Within LAK, L10 NiFe (P4/mmm) (+1.5% uniaxial strain along [001], other dimensions held) is found to have a net spin moment of 1.8 μB/atom. Experimentally, unstrained Fe0.5Ni0.5 (alloy, Fm-3m) has a saturation moment per atom of 1.56 μB (single crystal, 300 K, disordered, volume magnetization).
ZrV (Cmmm) was studied in GGA-PBEsol (remark: doubtful), where its net spin moment equals 0.3 μB/atom.
TiVO4 (P-421m) was studied in GGA-PBE, where its net spin moment equals 0.2 μB/atom.
Within WC, rhombohedral CrBr3 (-1.5% uniaxial strain along [1-100], other dimensions held) is found to have a net spin moment of 0.8 μB/atom. In the lab, unstrained CrBr3 (R-3) shows a saturation moment per atom of 0.75 μB.
Within DFT-LDA, MoVSe4 (P-6m2) (-1.5% biaxial strain in the (0001) plane) is found to have a net spin moment of 0.1 μB/atom.
Within PBE+U, Cs2NiF4 (I4/mmm) is found to have a net spin moment of 0.0 μB/atom.
Within GGA-PBE, HfCrN2 (P3m1) (on the lattice of HfWN2) is found to have a net spin moment of 0.6 μB/atom.
Ag2Cu2TeO6 (C2/m) was studied in GGA-PBEsol, where its net spin moment equals 0.0 μB/atom.
Within SCAN, NiPt (R-3m) (+2% biaxial strain in the (0001) plane) is found to have a net spin moment of 0.6 μB/atom. As measured, unstrained Ni0.5Pt0.5 (alloy, Fm-3m) has a saturation moment per atom of 0.22 μB (average moment per atom).
Within GGA-PBEsol, MnCoNi2 (Pmmm) (-3.6% uniaxial strain along [100]) is found to have a net spin moment of 0.0 μB/atom.
Within r²SCAN, CoAg (P63/mmc) is found to have a net spin moment of 0.9 μB/atom.
HfFe6Ge6-type LuMn6Sn6 was studied in GGA-PBEsol, where its net spin moment equals 1.0 μB/atom.